Simulation summary

crystal & symmetry & case & method & remark & largest spin moment on one atom [μB] & observed \\
\hline
SrPuO4(11-20) surface & R-3m, No. 166 & thickness t = 3.9 Å & LDA+U & - & 2.096 & - \\
KGdS2(11-20) surface & R-3m, No. 166 & thickness t = 4.0 Å & HISS & - & 7.009 & - \\
sinoite (Si2N2O) & - & Si-site Nb (Nb(Si)), on 1 of 16 sublattice sites & r2SCAN+rVV10 & doubtful: differences from other cells or methods may come from unequal k-meshes, smearings or other settings & 0.478 & - \\
NbVI6 & P-31m & neutral Cu interstitial, 24-atom cell & HSE06+D3(BJ) & - & 2.557 & - \\
Ba2NCl & R-3m & O substituting for Cl, 25% O & B3PW91 & doubtful: differences from other cells or methods may come from unequal k-meshes, smearings or other settings & 0.570 & - \\
GaAl7P3As5 & Pm, No. 6 & neutral vacancy on the As sublattice (V(As)) (site 4 of 5), supercell size: 32 atoms & DFT (r2SCAN) & - & 0.100 & - \\
Ag2Cu2TeO6(010) surface & C2/m, No. 12 & thickness t = 4.4 Å & HSEsol & not the ground state & 0.654 & - \\
Na2NiFeF7 weberite & - & - & EV93 & not the ground state & 4.189 & ordered moment 4.93 μB (for Fe, 4.2 K, neutron powder diffraction) \\
MgNiP2O7 & C2, No. 5 & - & DFT (r2SCAN) & - & 1.732 & - \\
Cs2RhF6 & P-3m1, No. 164 & - & hybrid DFT (HSE06) & - & 0.806 & - \\
Co2Ge3O8 & C2/m, No. 12 & - & hybrid DFT (HSE06) & - & 2.659 & - \\
RuCuAl & F-43m & Mo substituting for Ru, 6.25% Mo & DFT (r2SCAN) & - & 1.096 & - \\
VSe & Cmcm, No. 63 & - & mBEEF & - & 2.536 & - \\
Ti5Se4 & I4/m, No. 87 & Ti-site Fe (Fe(Ti)) (12-fold site), on 1 of 15 sublattice sites & HSE03 & - & 3.089 & - \\
β-Li3VF6 & - & - & TASK & - & 1.966 & - \\
NiTaO4(110) surface & I41md, No. 109 & thickness t = 11.6 Å & DFT-PBEsol & - & 0.882 & - \\
wolframite-type MgMoO4 & - & Mg-site Si (Si(Mg)), on 1 of 4 sublattice sites & DFT-PBEsol & doubtful: two programs disagree under PBEsol & 0.295 & - \\
NiCu3O6 & Cmmm, No. 65 & Cu-site Mn (Mn(Cu)) (site 1 of 2), on 1 of 9 sublattice sites & r2SCAN+rVV10 & doubtful: differences from other cells or methods may come from unequal k-meshes, smearings or other settings & 3.204 & - \\
rock-salt NdP & - & - & PBEsol+D3 & - & 3.116 & ordered moment 1.83 μB (for Nd, powder neutron diffraction) \\
YTiSi2O7 & C2, No. 5 & - & mBJ & - & 0.905 & - \\
Sr4MoAlO8 & Cmmm & neutral O vacancy (next to 1 Al), 28-atom cell & r2SCAN+D3(BJ) & doubtful: differences from other cells or methods may come from unequal k-meshes, smearings or other settings & 1.147 & - \\
RuAgCu2 & - & film, in (11-20) orientation,, ca. 8 Å thick & DFT (LDA) & doubtful & 0.000 & - \\
KMnCl3 & P4/mbm & (100) surface, 3.4 Å film & DFT (r2SCAN) & not the ground state & 4.515 & - \\
Ba2UMnS4O2 & I4/mmm & - & SOGGA & - & 4.099 & - \\